Computed values

BiLaO3 in R3c, Pb_La by the study of a defect (r2SCAN, against HSE06's band edges) → defect formation energy E_f (E_F at midgap, most favorable chemical potentials) 0.15 eV
GdNa2KBr6 in P21 by r²SCAN → formation enthalpy -1.98 eV atom⁻¹
In24AuAs7Se24 in P1 by r2SCAN+rVV10 → atomic volume 29.2 Å³/atom
TiZr2N2 in C2/m by r2SCAN+rVV10 → magnetization M 0.00 μB per atom
Sn4Ni3U3 in I-43d by r²SCAN → density 10.78 g/cm3, energy relative to competing phases -13 meV atom⁻¹, cohesive energy 4.70 eV atom⁻¹, Fermi-level density of states 0.95 per eV per atom
Cu3AsTe4 in P-43m, (111) surface by BEEF-vdW, on RPBE's structures → H adsorption energy (BEEF-vdW) 0.19 eV, BEEF-vdW-computed energy of adsorption for CO -0.59 eV, BEEF-vdW adsorption energy of H relative to that of CO 0.78 eV
TiBa2S4 in Pnma by r2SCAN+rVV10 → donor level depth E_C − E_D (hydrogenic model) 99.3 meV, effective donor Bohr radius a_D 5.42 Å, static permittivity ε_s in the screened Coulomb potential of a point charge 14.8
Ti2Si (110) in I4/mcm by PBEsol → surface energy 2.70 J/m^2
V2O5 in C2/m, Ti_V by the study of a defect (r2SCAN+rVV10, along one configuration coordinate) → defect luminescence FWHM at 300 K 0.73 eV, Huang-Rhys factor of the defect 14.3
BiZr3 in I-4 by r2SCAN, for its lowest face → specific surface energy 1.22 J/m^2, work function 3.45 eV
Zr8O3N in C2/m by r²SCAN → shear modulus 100 GPa, Young's modulus 252 GPa
LaCuSe2 in P21/c by r2SCAN+rVV10 → atomic volume 23.0 Å³/atom [lab value: volume 23.06 Å³/atom (diffraction)]
antiperovskite InLa3C by r²SCAN → atomic volume 29.0 Å³/atom
elpasolite ScNaCs2Cl6 by HSE06 → computed minimum direct energy gap 5.54 eV, computed electronic band gap E_g with SOC included 5.52 eV
K2Bi8Se13 in C2/m, (20-1) surface by r²SCAN → E_ad (intact H2, r2SCAN) -0.10 eV
InPd3Sb2 in Cmcm by r²SCAN → atomic volume 20.3 Å³/atom
Ni4Co3Zr2 (001) in Fmmm by r²SCAN → surface energy 2.16 J/m^2
Pt2Al in Pmma by r²SCAN → density 15.80 g/cm3, energy relative to competing phases -14 meV atom⁻¹, cohesive energy 5.89 eV atom⁻¹, Fermi-level density of states 0.17 per eV per atom
BeCu2GeSe4 in I-42m by HSE06+D3 → computed minimum direct energy gap 0.99 eV, computed electronic band gap E_g with SOC included 0.80 eV, density 5.57 g/cm3, energy relative to competing phases 20 meV atom⁻¹
Hg2CdSe3 in Imm2 by r²SCAN → formation enthalpy -0.42 eV atom⁻¹
Hf3Te in I-4 by r²SCAN → atomic volume 22.0 Å³/atom
MgLuCsTe3 in Cmcm by the study of doping limits (r2SCAN, against HSE06's band edges) → n-type doping limit below the conduction band minimum -0.02 eV
AlBi15O24 in P1 by r2SCANh → computed electronic band gap E_g with SOC included 3.18 eV, density 8.14 g/cm3, energy relative to competing phases 39 meV atom⁻¹
CuAu-ordered GaAs0.5P0.5 by r2SCAN+rVV10 → formation enthalpy -0.47 eV atom⁻¹
Fe4CeNaAs4 in Cmmm by r²SCAN → magnetization M 0.00 μB per atom
GaY3N in Pm-3m by r2SCAN+rVV10 → shear modulus 73 GPa, Young's modulus 175 GPa
FeSi15(CN2)8N16 in P1 by r2SCAN0 (remark: the magnetic order is undecided) → magnetization M 0.07 μB per atom
MgTi4Co5 in P4/mmm by r2SCAN+rVV10 → K_0 134 GPa
MnPrCsTe3 in Cmcm by r2SCAN+rVV10 (remark: 4f moments left out) → magnetization M 0.00 μB per atom
GaSrAs in P3m1 by r²SCAN → formation enthalpy -0.84 eV atom⁻¹
Pb2La5As (120) in Pbam by r2SCAN+rVV10 → surface energy 1.04 J/m^2
MnCo5Al2 in P4/mmm, (113) surface by r²SCAN → surface energy 2.52 J/m^2